First-principles data

WC run on LiInS (space group P4/mmm, no. 123) finished: atomic volume = 21.4 Å³ per atom
vdW-DF-cx run on CdSnO2 (space group P4mm, no. 99) finished: formation energy = -1.10 eV atom⁻¹
r²SCAN run on TaTi2HfSi8 (space group Pm, no. 6), at 2 GPa finished: atomic volume = 14.7 Å³ per atom
MACE-MPA-0 (machine-learned potential) run on ZnVAs (space group C2, no. 5) finished: incompressibility = 117 GPa
GGA-PBEsol run on MgPbSeTe (space group P3m1, no. 156), at 1.5 GPa finished: dilatation ΔV/V = -4.443 %
GGA-PBE run on InGaAlN3 (space group Cm), +3% uniaxial strain along [100], other dimensions held finished: calculated bandgap = 0.95 eV
rSCAN run on ordered Mg2Sn0.5Si0.5O4 (space group F-43m, no. 216) finished: atomic volume = 10.4 Å³ per atom
SevenNet-l3i5 (machine-learned potential) run on cubic antiperovskite BiCa3N finished: incompressibility = 54 GPa
rev-vdW-DF2 run on Al (space group Fm-3m, no. 225) finished: C44 = 28.83 GPa [experiment: C44 28.5 GPa (fcc)]
r²SCAN run on α-MoB, +2% biaxial strain in the (100) plane finished: atomic volume = 10.6 Å³ per atom [experiment: unstrained MoB (I41/amd): volume 10.23 Å³/atom (diffraction)]
PBE+SOC run on ordered WGe0.5Si1.5 (space group Amm2, no. 38) finished: calculated bandgap = 0.00 eV
PBE+U run on Ni2Cd4O7 (space group Cmce, no. 64) finished: formation energy = -1.09 eV atom⁻¹